{"compound": "Tl2MgRh3O8", "space_group": "P6_3/mmc", "method": "r2SCAN meta-GGA", "remark": "the magnetic order is undecided", "maximum local moment m_max [μB]": 0.19, "saturation magnetisation μ_0M_s [T]": 0.00, "absolute value of the spin polarization at EF [%]": 0.00, "magnetic energy difference ΔE = E_other − EFM (lowest-energy other order) [meV per magnetic atom]": -2}
{"compound": "Ti3CrC4", "space_group": "P6_3/mmc", "method": "r2SCAN meta-GGA", "maximum local moment m_max [μB]": 0.73, "saturation magnetisation μ_0M_s [T]": 0.00, "absolute value of the spin polarization at EF [%]": 0.00, "magnetic energy difference ΔE = E_other − EFM (lowest-energy other order) [meV per magnetic atom]": -21}
{"compound": "Y3ReO7", "space_group": "C222_1", "method": "r2SCAN meta-GGA", "maximum local moment m_max [μB]": 0.85, "saturation magnetisation μ_0M_s [T]": 0.00, "magnetic energy difference ΔE = E_other − EFM (lowest-energy other order) [meV per magnetic atom]": -41}
{"compound": "Mn3Cu", "space_group": "P4/nmm", "method": "r2SCAN meta-GGA", "maximum local moment m_max [μB]": 3.88, "saturation magnetisation μ_0M_s [T]": 0.00, "absolute value of the spin polarization at EF [%]": 0.00}
{"compound": "Sc2ZrB5", "space_group": "Cmcm", "method": "r2SCAN meta-GGA", "remark": "the magnetic order is undecided", "maximum local moment m_max [μB]": 0.13, "saturation magnetisation μ_0M_s [T]": 0.05, "absolute value of the spin polarization at EF [%]": 22}
{"compound": "NaLi2Sc4W3Mo2Co2", "space_group": "P4/mmm", "method": "DFT (PBEsol)", "remark": "the magnetic order is undecided", "maximum local moment m_max [μB]": 0.43, "saturation magnetisation μ_0M_s [T]": 0.00, "absolute value of the spin polarization at EF [%]": 0.00, "magnetic energy difference ΔE = E_other − EFM (lowest-energy other order) [meV per magnetic atom]": 0.0}
{"compound": "Mn3Co20B6", "space_group": "Fm-3m", "experiment": "Mn3Co20B6 (alloy, Fm-3m): saturation moment per atom 0.6931 μB (6 K, SQUID magnetometry)", "method": "r2SCAN meta-GGA", "maximum local moment m_max [μB]": 3.48, "saturation magnetisation μ_0M_s [T]": 1.55, "absolute value of the spin polarization at EF [%]": 36, "magnetic energy difference ΔE = E_other − EFM (lowest-energy other order) [meV per magnetic atom]": 26}
{"compound": "Yb2Mo3O12", "space_group": "P-42_1m", "method": "r2SCAN meta-GGA", "remark": "the magnetic order is undecided", "maximum local moment m_max [μB]": 0.95, "saturation magnetisation μ_0M_s [T]": 0.08, "magnetic energy difference ΔE = E_other − EFM (lowest-energy other order) [meV per magnetic atom]": 0.0}
{"compound": "GdIn7Se20", "space_group": "P21", "method": "r2SCAN+rVV10", "remark": "the magnetic order is undecided", "maximum local moment m_max [μB]": 6.98, "saturation magnetisation μ_0M_s [T]": 0.10, "magnetic energy difference ΔE = E_other − EFM (lowest-energy other order) [meV per magnetic atom]": 0.0}
{"compound": "CuP2O6", "space_group": "P2/c", "method": "r2SCAN+U+rVV10", "maximum local moment m_max [μB]": 0.76, "saturation magnetisation μ_0M_s [T]": 0.00, "magnetic energy difference ΔE = E_other − EFM (lowest-energy other order) [meV per magnetic atom]": -2}
{"compound": "TaV2O6", "space_group": "P4_2/mnm", "method": "r2SCAN meta-GGA", "maximum local moment m_max [μB]": 1.20, "saturation magnetisation μ_0M_s [T]": 0.37, "absolute value of the spin polarization at EF [%]": 100, "magnetic energy difference ΔE = E_other − EFM (lowest-energy other order) [meV per magnetic atom]": 33}
{"compound": "Ag2MoO5", "space_group": "P-1", "method": "r2SCAN+U", "maximum local moment m_max [μB]": 0.29, "saturation magnetisation μ_0M_s [T]": 0.00, "magnetic energy difference ΔE = E_other − EFM (lowest-energy other order) [meV per magnetic atom]": -11}
{"compound": "Ca3Cu12MgO16", "space_group": "Fm-3", "method": "HSE06 hybrid DFT", "maximum local moment m_max [μB]": 0.68, "saturation magnetisation μ_0M_s [T]": 0.00, "magnetic energy difference ΔE = E_other − EFM (lowest-energy other order) [meV per magnetic atom]": -47}
{"compound": "BaCa7Mn15BeP16", "space_group": "P3m1", "method": "HSE06 hybrid DFT", "maximum local moment m_max [μB]": 4.21, "saturation magnetisation μ_0M_s [T]": 0.07}
{"compound": "pyrochlore Mn2In2O7", "method": "r2SCAN meta-GGA", "maximum local moment m_max [μB]": 2.55, "saturation magnetisation μ_0M_s [T]": 0.61, "magnetic energy difference ΔE = E_other − EFM (lowest-energy other order) [meV per magnetic atom]": 9}
{"compound": "ScBr2", "space_group": "P63/mmc", "method": "r2SCAN+D4", "remark": "the magnetic order is undecided", "maximum local moment m_max [μB]": 0.55, "saturation magnetisation μ_0M_s [T]": 0.00, "magnetic energy difference ΔE = E_other − EFM (lowest-energy other order) [meV per magnetic atom]": -1}
{"compound": "PbCu7W8O32", "space_group": "C2", "method": "r2SCAN+U", "remark": "the magnetic order is undecided", "maximum local moment m_max [μB]": 0.75, "saturation magnetisation μ_0M_s [T]": 0.02, "magnetic energy difference ΔE = E_other − EFM (lowest-energy other order) [meV per magnetic atom]": -4}
{"compound": "MgCoGa2", "space_group": "P2_1/c", "method": "r2SCAN meta-GGA", "remark": "the magnetic order is undecided", "maximum local moment m_max [μB]": 0.18, "saturation magnetisation μ_0M_s [T]": 0.00, "absolute value of the spin polarization at EF [%]": 0.00, "magnetic energy difference ΔE = E_other − EFM (lowest-energy other order) [meV per magnetic atom]": 0.0}
{"compound": "LiFe7Co16Sn7P", "space_group": "I4mm", "method": "r2SCAN meta-GGA", "maximum local moment m_max [μB]": 3.15, "saturation magnetisation μ_0M_s [T]": 1.19, "absolute value of the spin polarization at EF [%]": 100, "magnetic energy difference ΔE = E_other − EFM (lowest-energy other order) [meV per magnetic atom]": 81}
{"compound": "Ni4Pd5", "space_group": "Immm", "method": "r2SCAN meta-GGA", "maximum local moment m_max [μB]": 1.05, "saturation magnetisation μ_0M_s [T]": 0.51, "absolute value of the spin polarization at EF [%]": 72, "magnetic energy difference ΔE = E_other − EFM (lowest-energy other order) [meV per magnetic atom]": 24}
{"compound": "Mg8MoSn7Sb15Te", "space_group": "P1", "method": "r2SCAN+rVV10", "maximum local moment m_max [μB]": 2.03, "saturation magnetisation μ_0M_s [T]": 0.00, "magnetic energy difference ΔE = E_other − EFM (lowest-energy other order) [meV per magnetic atom]": -1}
{"compound": "Fe2Al", "space_group": "P-3m1", "method": "r2SCAN meta-GGA", "maximum local moment m_max [μB]": 2.70, "saturation magnetisation μ_0M_s [T]": 1.51, "absolute value of the spin polarization at EF [%]": 60, "magnetic energy difference ΔE = E_other − EFM (lowest-energy other order) [meV per magnetic atom]": 39.4}
{"compound": "Y2Tc2O7", "space_group": "Fd-3m", "method": "r2SCAN meta-GGA", "maximum local moment m_max [μB]": 1.70, "saturation magnetisation μ_0M_s [T]": 0.00, "magnetic energy difference ΔE = E_other − EFM (lowest-energy other order) [meV per magnetic atom]": -49}
{"compound": "NiW2O6", "space_group": "P4_2/mnm", "method": "r2SCAN+U", "maximum local moment m_max [μB]": 1.63, "saturation magnetisation μ_0M_s [T]": 0.00, "magnetic energy difference ΔE = E_other − EFM (lowest-energy other order) [meV per magnetic atom]": -2}